tetragonal La2ScRhZn2 (space group I4/mmm, No. 139) / SG4 / density of electronic states g(E) within roughly 0.4 eV on either side of the Fermi level: 0.868 states/eV per atom
tetragonal AgCuCdSiTe4 (space group I-4, No. 82), +2% equibiaxial strain in (110) / HSE / theoretical E_g: 1.0 eV
Y6Zn2AlIn3 (space group I4mm) / AM05 (remark: doubtful: it includes the strain energy of another functional's geometry) / formation energy from the elements: -0.5 eV atom⁻¹
monoclinic Zn2Sb2O7 (space group C2/c, No. 15) / r²SCAN / formation energy from the elements: -1.4 eV atom⁻¹
ZnTe (space group P6422), +1.2% biaxial strain in the (11-20) plane / SevenNet-0+D3(BJ) (machine-learned potential) (remark: without LO-TO splitting) / top zone-centre optical mode: 172 cm⁻¹ [measured: unstrained ZnTe (zinc blende, F-43m): highest zone-centre phonon 177 cm⁻¹ (single crystal, 300 K, off-resonance Raman)]
FeCoNi2 (space group P4/mmm), +2% biaxial strain in the (001) plane / DFT-LDA / density of electronic states g(E) within roughly 0.2 eV on either side of the Fermi level: 0.912 states/eV per atom / average band velocity magnitude at E_F: 2.836 10⁵ m/s / spin polarization near the Fermi level: -51.72 % / largest local magnetic moment (spin contribution): 2.568 Bohr magnetons / energy relative to the unstrained structure: 8.330 meV atom⁻¹ / ⟨σ_∥⟩ (tension positive): 6.066 GPa
CdHg3Se4 (space group P-43m) / B1WC (remark: doubtful: the run may have ended in a false, metastable or unconverged electronic or spin state) / theoretical E_g: 0.4 eV
hexagonal V2PdN (space group P63/mmc, No. 194) / HISS / theoretical E_g: 0.0 eV
tetragonal IrRhIn2 (space group P4/mmm, No. 123) / DFT-LDA / formation energy from the elements: -0.2 eV atom⁻¹
half-Heusler MgPtSb (space group F-43m, No. 216), -1% equibiaxial strain in (110) / HSE (remark: without LO-TO splitting) / top zone-centre optical mode: 250 cm⁻¹
monoclinic Na2SbInTe4 (space group P2/m, No. 10) / MACE-MPA-0 (machine-learned potential) (remark: without LO-TO splitting) / top zone-centre optical mode: 152 cm⁻¹
tetragonal CaSnS2 (space group P4/mmm, No. 123), -3% equibiaxial strain in (001) / SevenNet-0 (machine-learned potential) / mean atomic volume: 24 A^3/atom
monoclinic Cd4Hg2Se2TeS3 (space group C2, No. 5), at 2 GPa / HSE (remark: without LO-TO splitting) / top zone-centre optical mode: 284 cm⁻¹
2H-molybdenum(IV) telluride (space group P63/mmc, No. 194), -3% (0001) biaxial strain, out-of-plane dimension fixed / rev-vdW-DF2 / energy relative to the unstrained structure: 24.47 meV atom⁻¹ / ⟨σ_∥⟩ (tension positive): -5.396 GPa
orthorhombic LaAgPt2Zn2 (space group Cccm, No. 66) / r²SCAN / formation energy from the elements: -0.7 eV atom⁻¹
trigonal ZrNbAlC (space group P-3m1, No. 164) / SevenNet-0 (machine-learned potential) / Debye temperature from elastic constants: 385.1 K
orthorhombic SrCa2Ga4 (space group Immm, No. 71) / PET-OMAD-S (machine-learned potential) (remark: without LO-TO splitting) / top zone-centre optical mode: 201 cm⁻¹
monoclinic Mg2Al3GaO8 (space group Cm, No. 8) / optB88-vdW / theoretical direct band gap: 4.024 eV
Mo6B3C (space group Amm2), -0.5% biaxial strain in the (001) plane / GGA-PBEsol / mean atomic volume: 11 A^3/atom
monoclinic SnGeSeTe (space group P21/m, No. 11) / optB86b-vdW / theoretical E_g: 0.4 eV
monoclinic Hf2SnPtSe8 (space group P2/m, No. 10) / HSE06+D3(BJ) (remark: without LO-TO splitting) / top zone-centre optical mode: 260 cm⁻¹
tetragonal TaSiTe (space group P4/nmm, No. 129) / HSE06+D3(BJ) / theoretical E_g: 0.0 eV
rhombohedral Bi4SeTe5 (space group R-3m, No. 166) / rVV10 / lowest optical phonon frequency at Γ (imaginary shown as negative): 17.55 cm⁻¹
tetragonal Mg3ZnSe4 (space group I-42m, No. 121) / GGA-PBEsol / mean atomic volume: 25 A^3/atom